formula; space group; case; theory; remark; volume [Å^3/atom]; expt.
BiMg3PAs2; P-6m2; at 2 GPa; PET-OMAD-S+D3(BJ) (machine-learned potential); -; 27.1; -
Hf4N3; I4/mmm; -; PBEsol; -; 13.0; -
Mo3Ag; Pm-3m; -; PBE; -; 16.1; -
Cd2AsF; R3m; at 2 GPa; PBE; -; 19.6; -
rutile GeO2; P42/mnm; -; MACE-MPA-0 (machine-learned potential); -; 9.7; volume = 9.26 Å³/atom (diffraction)
GeSiC2; P-6m2; -; r²SCAN+rVV10; -; 15.2; -
SnHfLaNaO6; I-4; +1.6% uniaxial strain along [110]; PBEsol; -; 13.1; -
monoclinic AlGaO3; -; -0.8% uniaxial strain along [100]; PBEsol; -; 10.0; -
Al2CuRu; P4/mmm; -3% biaxial strain in the (100) plane; r2SCAN; -; 12.7; -
NiSb; P63/mmc; started as wurtzite; PBEsol; -; 20.4; -
SnRuSr2O6; P4/mmm; -; SevenNet-l3i5 (machine-learned potential); -; 13.3; -
ScInO3; P3m1; -; SevenNet-l3i5+D3(BJ) (machine-learned potential); -; 11.9; -
AlZnAu; F-43m; -; SevenNet-l3i5 (machine-learned potential); -; 18.9; -
SnGeSSe3; P3m1; -2.4% biaxial strain in the (0001) plane; PBE+D3(BJ); -; 22.7; -
Ni7Pd; Pmmm; -0.75% biaxial strain in the (001) plane; PBE; -; 11.4; -
L10 NiCo; P4/mmm; at 5 GPa; SevenNet-0 (machine-learned potential); -; 10.5; -
zinc-blende AlSb; -; +3% biaxial strain in the (001) plane; PBEsol; -; 30.0; unstrained AlSb (F-43m): volume = 28.86 Å³/atom (diffraction)
WHfO5; Pmma; at 10 GPa; PET-MAD-S 1.6 (machine-learned potential); -; 12.0; -
InHgCs2Br6; P4/mmm; -; PBEsol; -; 34.9; -
In3PdNi2; Cmmm; -; WC; -; 18.1; -
HfSn3S8; R-3m; -0.5% uniaxial strain along [1-100]; PBE; -; 24.2; -
fluorite-type SrF2; -; -; r2SCAN; -; 16.2; volume = 16.26 Å³/atom (diffraction)
V2HgP4O14; P-1; -; PBE; doubtful; 12.9; volume = 12.29 Å³/atom (diffraction)
spinel Ga2MgO4; -; -; LDA; -; 10.2; -
ZrHfAl4C5; R3m; -; SevenNet-l3i5 (machine-learned potential); -; 12.1; -
AlGaIn2N4; C2; -; GFN1-xTB (tight binding); -; 14.7; -
YHg; Pm-3m; -; MACE-MPA-0 (machine-learned potential); -; 25.9; volume = 24.96 Å³/atom (diffraction)
Cr2SbO5; I41/amd; -; PBE+U; -; 13.8; -
WMoS4; P-6m2; +3.6% uniaxial strain along [0001]; GFN1-xTB (tight binding); -; 17.9; -
Ni2OsSi; Fm-3m; -; PBEsol; -; 11.7; -
Bi; P63/mmc; -; PET-OMAD-S (machine-learned potential); -; 30.0; Bi (R-3m): volume = 35.39 Å³/atom (diffraction)
Sn2NiCu2Ag3; Pmm2; -2.25% biaxial strain in the (001) plane; MACE-MPA-0 (machine-learned potential); -; 16.6; -